When Cd2ZnS2Se (I-4m2) is calculated with r2SCAN meta-GGA (remark: without LO-TO splitting), the highest-frequency Γ mode without LO–TO splitting is 298 cm⁻¹.
We ran MACE-MPA-0+D3(BJ) (machine-learned potential) on ZnSiO3 (R3m) (remark: without LO-TO splitting) and found that its highest-frequency Γ mode without LO–TO splitting is 684 cm⁻¹.
We ran optB88-vdW on HfSnS2Se2 (P3m1) (at p = 1 GPa) (remark: without LO-TO splitting) and found that its highest-frequency Γ mode without LO–TO splitting is 319 cm⁻¹.
We ran GGA-PBE on orthorhombic BaTiO3 (remark: without LO-TO splitting) and found that its highest-frequency Γ mode without LO–TO splitting is 551 cm⁻¹. Experimentally, BaTiO3 (Amm2) has a highest zone-centre phonon of 532 cm⁻¹ (Raman scattering).
We ran GGA-PBEsol on rock-salt HfN (Fm-3m) (under biaxial strain of -0.5% in the (001) plane) (remark: without LO-TO splitting) and found that its highest-frequency Γ mode without LO–TO splitting is 526 cm⁻¹.
When epsilon-FeSi (under biaxial strain of +2% in the (111) plane) is calculated with GGA-PBEsol (remark: without LO-TO splitting), the highest-frequency Γ mode without LO–TO splitting is 474 cm⁻¹. Experimentally, unstrained FeSi (cubic B20, P213) has a highest zone-centre phonon of 454 cm⁻¹ (single crystal, 4 K, far-infrared reflectivity).
When WTeSe6 (R-3) is calculated with PET-OMAD-S (machine-learned potential) (remark: without LO-TO splitting), the highest-frequency Γ mode without LO–TO splitting is 234 cm⁻¹.
When CdHfSi2O7 (C2) is calculated with SevenNet-0 (machine-learned potential) (remark: without LO-TO splitting), the highest-frequency Γ mode without LO–TO splitting is 1005 cm⁻¹.
We ran r2SCAN meta-GGA on LiPdGa2 (Fm-3m) (remark: without LO-TO splitting) and found that its highest-frequency Γ mode without LO–TO splitting is 354 cm⁻¹.
When MnFeNi6 (Fm-3m) is calculated with PET-OMat-S (machine-learned potential) (remark: without LO-TO splitting), the highest-frequency Γ mode without LO–TO splitting is 298 cm⁻¹.
When a free-standing 2D crystal of ScSbSeTe2 (under an in-plane biaxial strain of +2%) is calculated with GGA-PBEsol (remark: without LO-TO splitting), the highest-frequency Γ mode without LO–TO splitting is 240 cm⁻¹.
We ran Stillinger-Weber (force field) on Hg2SSe (P3m1) (under biaxial strain of -2.25% in the (0001) plane) (remark: without LO-TO splitting) and found that its highest-frequency Γ mode without LO–TO splitting is 345 cm⁻¹.
When layered α-LiAlO2 (under biaxial strain of +0.75% in the (0001) plane) is calculated with GGA-PBEsol (remark: without LO-TO splitting), the highest-frequency Γ mode without LO–TO splitting is 705 cm⁻¹.
When Sc4AlN5 (R-3m) is calculated with PET-MAD-S 1.6 (machine-learned potential) (remark: without LO-TO splitting), the highest-frequency Γ mode without LO–TO splitting is 720 cm⁻¹.
When HfZrGe2O8 (Cm) is calculated with SevenNet-l3i5 (machine-learned potential) (remark: without LO-TO splitting), the highest-frequency Γ mode without LO–TO splitting is 840 cm⁻¹.
We ran GGA-PBEsol on LaFeSi (P4/nmm) (uniaxially strained by -1% along [110]) (remark: without LO-TO splitting) and found that its highest-frequency Γ mode without LO–TO splitting is 397 cm⁻¹.
When CdZnO2 (P3m1) is calculated with PBE+D3(BJ) (remark: without LO-TO splitting), the highest-frequency Γ mode without LO–TO splitting is 529 cm⁻¹.
When PbSiGe2 (P-4m2) is calculated with SevenNet-l3i5 (machine-learned potential) (remark: without LO-TO splitting), the highest-frequency Γ mode without LO–TO splitting is 339 cm⁻¹.
When CuAl (P4/mmm) (at the lattice parameters of TiAl) is calculated with EAM (force field) (remark: without LO-TO splitting), the highest-frequency Γ mode without LO–TO splitting is 159 cm⁻¹.
When B2 RuAl (Pm-3m) (uniaxially strained by +0.8% along [001]) is calculated with GGA-PBEsol (remark: without LO-TO splitting), the highest-frequency Γ mode without LO–TO splitting is 323 cm⁻¹.
When a free-standing 2D crystal of WMoSe4 (under an in-plane biaxial strain of +2%) is calculated with GGA-PBE (remark: without LO-TO splitting), the highest-frequency Γ mode without LO–TO splitting is 326 cm⁻¹.
We ran Stillinger-Weber (force field) on Zn4S3Se (P3m1) (at 3 GPa) (remark: without LO-TO splitting) and found that its highest-frequency Γ mode without LO–TO splitting is 480 cm⁻¹.
When Zn4NSbBr2 (I-4m2) is calculated with PET-OMAD-S (machine-learned potential) (remark: without LO-TO splitting), the highest-frequency Γ mode without LO–TO splitting is 650 cm⁻¹.
When Ni2PI (P3m1) is calculated with MACE-MPA-0 (machine-learned potential) (remark: doubtful: it relaxed to a cell whose proportions differ from the given one's by over 8%; without LO-TO splitting), the highest-frequency Γ mode without LO–TO splitting is 302 cm⁻¹.